Within SevenNet-l3i5 (machine-learned potential), Lu₂TeS in R3̄m is found to have a volume of 24 Å^3/atom.

Within r2SCAN, Li₂YBiTe₄ in P2/m is found to have a volume of 30 Å^3/atom.

Na₂GeBr₂Cl₂ in Cmmm (+1% uniaxial strain along [010]) was studied in PET-OMat-S (machine-learned potential), where its volume equals 28 Å^3/atom.

Within r2SCAN, LiSc₂In in Cmcm is found to have a volume of 22 Å^3/atom.

Within PBEsol+SOC, NaLi₂AcP₂ in P3̄m1 is found to have a volume of 20 Å^3/atom.

Within mBEEF, Cs₄AuBr₂Cl in P2/m is found to have a volume of 49 Å^3/atom.

Measurements on Ag2HgI4 (P-42m) find a volume of 36.41 Å³/atom (diffraction). silver mercury iodide in P4̄2m was studied in PBEsol, where its volume equals 36 Å^3/atom.

Pb₂HfZrO₆ in P1 was studied in SevenNet-0 (machine-learned potential), where its volume equals 15 Å^3/atom.